MgZn5Te6 in Pmm2
functional: PBEsol
calculated band gap: 1.34 eV

Be in P63/mmc, at 16 GPa
functional: PBE
resistivity times mean free path, ρλ (along c): 24.71 10⁻¹⁶ Ω m²

2H-WSe2, -1.2% biaxial strain in the (0001) plane
functional: GFN1-xTB (tight binding)
calculated smallest direct gap: 2.119 eV
experimental value: WSe2 (P63/mmc): smallest direct gap = 1.69 eV (as the energy of the A exciton, extrapolated to 0 K, by reflectance contrast spectroscopy, on a flake 20 nm thick)

In4GaSb5 in R3m
functional: PBE
formation energy: -0.12 eV/atom